DFT results

Q: What does MS2 give for orthorhombic In3PSb2 [Imm2] (+1.5% [100] uniaxial strain) (remark: doubtful: the gap is so narrow that the bands may be crossed or inverted)?
A: The calculated direct band gap is 0.086 eV.

Q: What does HSE06@PBE give for rhombohedral InGa2AlS6 [R3]?
A: The calculated direct band gap is 2.202 eV.

Task: estimate the GGA-PBE result for LaVO3 [Pnma] (+1% biaxial strain in the (001) plane, other dimensions held).
Answer: mean nearest-neighbour (NN) spacing 2.103 Å, min. O–1NN distance 2.022 Å and maximum first-shell bond length around oxygen 2.040 Å

Q: What does LAK give for a sheet of NaBiCl4 (+2% biaxial strain in its plane)?
A: The electron affinity χ is 4.56 eV.

Task: estimate the revPBE+D3 result for orthorhombic CdZn2Te3 [C2221] (+2.25% biaxial (100) strain at constant perpendicular cell length).
Answer: hole conductivity effective mass (directional harmonic mean) 0.199 m₀, ΔE vs. the undeformed cell 8.765 meV per atom and direction-averaged in-plane stress σip (positive for tension) 1.858 GPa

Task: estimate the r²SCAN result for wurtzite BAs (+2.4% isotropic strain within the (0001) plane).
Answer: mean atomic volume 14.3 Å³ per atom
As measured, unstrained BAs (F-43m) has a volume of 13.63 Å³/atom (diffraction).

Q: What does MACE-MPA-0+D3(BJ) (machine-learned potential) give for tetragonal perovskite PbTiO3?
A: The formation enthalpy is -2.51 eV/atom.
Measurements on it find a formation enthalpy of -1145.2 kJ/mol (tetragonal, 298 K).

Task: estimate the GGA-PBEsol result for orthorhombic Co2Ge [Pnma] (-2% isotropic strain within the (010) plane).
Answer: a-axis lattice constant 4.861 Å, b lattice parameter 3.853 Å, lattice parameter c 7.005 Å, crystal density 9.645 g/cm³, mean nearest-neighbour (NN) spacing 2.351 Å and min. Co–1NN distance 2.331 Å
As measured, Co2Ge (orthorhombic Co2Si-type, Pnma) has a = 5.02, b = 3.82, c = 7.26 Å (XRD, on the paper's own axes). As measured, unstrained Co2Ge (hexagonal, P63/mmc) has a density of 8.91 g/cm³ (theoretical).